DFT results

crystal, space group, case, method, remark, result, experimental value
RbTaF6, Fm-3m, +2% uniaxial strain along [111], GGA-PBEsol, without LO-TO splitting, top optical phonon 680 cm-1, -
La2WN4, Fddd, -, r²SCAN, -, lowest optical phonon at the zone centre (negative if imaginary) 62.02 cm⁻¹; mean electronic relative permittivity 6.476; long-wavelength refractive index (mean over directions) 2.545, -
VAu4, C2/m, -, GGA-PBEsol, -, density of states within about 0.4 eV of the Fermi level 0.764 states/eV per atom; largest spin moment on one atom 2.021 μB, "VAu4 (I4/m): ordered moment = 1 μB (for V, pulsed-field magnetization)"
NiAl2, Fm-3m, -, HSE, -, volume 14.9 Å³/atom, -
AlB2N3, Imm2, at 5 GPa, r²SCAN, -, lattice constant a 2.708 Å; lattice constant b 8.136 Å; lattice constant c 3.895 Å; density 3.507 g/cm³; mean distance to the nearest neighbour 1.608 Å; shortest distance from B to its first shell of neighbours 1.564 Å, -
In3Ga3Sb2As2P2, Cm, -, GGA-PBEsol, -, energy of formation -0.17 eV/atom, -
Ta2WTi, Fm-3m, on the lattice of Ta2WCu, r²SCAN, -, lowest optical phonon at the zone centre (negative if imaginary) 135.8 cm⁻¹, -
Mn2FeAl3, P4/mmm, +2.25% shear strain between [001] and [110], optB86b-vdW, -, net moment 0.69 μB/atom, -
Ba2P, I41/amd, -, r²SCAN, doubtful, phonon-limited resistivity at 300 K 99.7 μΩ cm, -
Au6LiAg, Cmmm, -0.75% uniaxial strain along [010], GGA-PBEsol, -, "density of states within about 0.2 eV of the Fermi level 0.275 states/eV per atom; energy relative to the unstrained cell 0.150 meV/atom; uniaxial stress, positive in tension -0.388 GPa", -
BaYAgTe3, Cmcm, -, r²SCAN, -, static permittivity 16.2, -
Sc2In2N, R-3m, -, MACE-MPA-0 (machine-learned potential), without LO-TO splitting, top optical phonon 413 cm-1, -
GaAl4BAs6, Cm, -, GFN1-xTB (tight binding), without LO-TO splitting, top optical phonon 536 cm-1, -
Ag2ZnSiTe4, I-4, -, GGA-PBEsol, doubtful, static permittivity 13.5, -
KAuO2, Cmcm, -, GGA-PBEsol, -, lowest optical phonon at the zone centre (negative if imaginary) 86.59 cm⁻¹; mean electronic relative permittivity 3.567; long-wavelength refractive index (mean over directions) 1.889, -
Be2SeTe, P-4m2, -, GGA-PBEsol, -, volume 19.4 Å³/atom, -
RbLiZnSe2, I-4m2, -, PBEsol+D3, -, mean electron mass 0.18 m_e, -
SrAl2C2, P-3m1, +0.5% biaxial strain in the (0001) plane, GGA-PBEsol, -, lowest optical phonon at the zone centre (negative if imaginary) 143.7 cm⁻¹; mean lattice thermal conductivity at 300 K 18.90 W/(m K); lattice thermal conductivity across the c axis at 300 K 21.88 W/(m K); lattice thermal conductivity along the c axis at 300 K 12.94 W/(m K); mean lattice thermal conductivity at 300 K with a single isotope of each element 19.06 W/(m K), -
HfTaZnGa, I-4m2, -, LDA, -, energy of formation -0.24 eV/atom, -
BaSrLuBiO6, F-43m, -, HSE, -, mean electron mass 0.32 m_e, -
TaNbMo6, P4/mmm, +2% biaxial strain in the (100) plane, r²SCAN, without LO-TO splitting, top optical phonon 256 cm-1, -
K4OI2, I4/mmm, -, AM05, -, calculated band gap 1.44 eV, -
BaZnIn, C2/m, -, HSE, -, calculated band gap 0.00 eV, -
Ti2Pt2GeSn, R3m, -, PET-MAD-S 1.6 (machine-learned potential), -, volume 18.7 Å³/atom, -